{"compound": "Ge2Bi2Se5", "system": "two-dimensional crystal", "method": "LDA", "ionization energy [eV]": 5.71}
{"compound": "BaAl", "space_group": "P-1", "method": "r²SCAN", "Debye temperature (elastic) [K]": 190.5}
{"compound": "Zr2SiC", "space_group": "P63/mmc", "method": "PBEsol", "E_form [eV per atom]": -0.86}
{"compound": "SrCu2GeSe4", "space_group": "I-42m", "method": "TM", "V/N [A^3/atom]": 22.7}
{"compound": "Na2ScH5", "space_group": "P4/mmm", "method": "r2SCAN0", "calculated band gap [eV]": 3.77}
{"compound": "Ta7Mo", "space_group": "P4/mmm", "method": "SevenNet-0 (machine-learned potential)", "Voigt–Reuss–Hill shear modulus [GPa]": 17.19, "E_VRH [GPa]": 50.17, "C11 [GPa]": 227.2, "C12 [GPa]": 200.5, "C13 [GPa]": 187.3, "C33 [GPa]": 240.1}
{"compound": "Mg2PbZnSe4", "space_group": "Pm", "method": "LDA", "calculated minimum direct band gap [eV]": 1.505}
{"compound": "MnS6F2", "space_group": "C2/m", "system": "spins alternating (110) planes", "method": "r2SCAN+rVV10", "maximum spin magnetic moment on a single atom [μ_B]": 4.552, "energy relative to the FM-initialized state [meV per Mn atom]": -22.18}
{"compound": "Ca2C", "space_group": "Fm-3m", "method": "optB86b-vdW", "Voigt–Reuss–Hill shear modulus [GPa]": 31.11, "E_VRH [GPa]": 79.10, "C11 [GPa]": 150.2, "C12 [GPa]": 11.36, "C44 [GPa]": 16.95}
{"compound": "Ca2CdO3", "space_group": "P-3m1", "method": "PBEsol+D3(BJ)", "V/N [A^3/atom]": 13.0}
{"compound": "Cs2KRbMg2Cd2Sb4", "space_group": "Fmm2", "system": "+2.4% uniaxial strain along [100]", "method": "PET-OMAD-S (machine-learned potential)", "E(ε) − E(0) [meV/atom]": 2.182, "uniaxial stress (tension positive) [GPa]": 0.860}
{"compound": "PtIn3", "space_group": "I4/mmm", "method": "r²SCAN", "V/N [A^3/atom]": 20.9}
{"compound": "Ti2TaNbNi2Al10", "space_group": "I4/mmm", "method": "PBEsol+SOC", "electronic DOS in a window of about ±0.4 eV centered on the Fermi energy [states/eV per atom]": 0.780, "maximum spin magnetic moment on a single atom [μ_B]": 0.343, "magnitude of the largest atomic orbital magnetic moment [μ_B]": 0.010}
{"compound": "AgSc2AlO5", "space_group": "P3m1", "method": "HSE06", "strong-absorption onset (α = 10 μm⁻¹) [eV]": 2.683, "optical reflectance for 589 nm light [%]": 15.23, "refractive index at a wavelength of 589 nm": 2.279, "imaginary part of the refractive index at 589 nm": 0.053, "refractive index at a wavelength of 193 nm": 2.551, "imaginary part of the refractive index at 193 nm": 0.457}
{"compound": "Ni2CrS4", "space_group": "I-42m", "method": "rev-vdW-DF2", "E_form [eV per atom]": -0.58}
{"compound": "ZrRh6Al", "space_group": "P4/mmm", "system": "-2% biaxial strain in the (001) plane", "method": "r²SCAN", "electronic DOS in a window of about ±0.2 eV centered on the Fermi energy [states/eV per atom]": 0.762, "mean in-plane stress (negative in compression) [GPa]": -6.129}
{"compound": "La2GaTe", "space_group": "R-3m", "method": "AM05", "E_form [eV per atom]": -0.98}
{"compound": "Ca2PtNi3P4", "space_group": "P-4m2", "method": "LDA", "calculated band gap [eV]": 0.00}
{"compound": "GaN", "space_group": "P63/mmc", "method": "HSE06@PBE", "calculated minimum direct band gap [eV]": 2.892, "experiment": "GaN (P63mc): band gap = 3.3 eV (298 K)"}
{"compound": "pyrochlore Lu2Pt2O7", "system": "-2.4% biaxial strain in the (111) plane", "method": "HSE06", "calculated minimum direct band gap [eV]": 3.734, "median energy of optical transitions [eV]": 7.906}
{"compound": "wurtz-stannite AgCd2GaS4", "system": "-1.5% biaxial strain in the (001) plane", "method": "MACE-MPA-0 (machine-learned potential)", "V/N [A^3/atom]": 23.9, "experiment": "unstrained AgCd2GaS4 (Pmn21): volume = 23.30 Å³/atom (293 K, diffraction)"}
{"compound": "CuCN2", "space_group": "R-3m", "system": "-3% uniaxial strain along [0001]", "method": "PBEsol+DMFT", "largest long-lived d-shell local moment in the paramagnetic state [μ_B]": 0.039, "instantaneous d-shell moment (maximum over sites) [μ_B]": 0.522, "mass enhancement m*/m": 1.034}
{"compound": "3R-LaCuO2", "method": "HSE06", "calculated band gap [eV]": 3.87}
{"compound": "PtNi2Sn4", "space_group": "R-3m", "method": "mTASK", "electronic DOS in a window of about ±0.2 eV centered on the Fermi energy [states/eV per atom]": 0.298}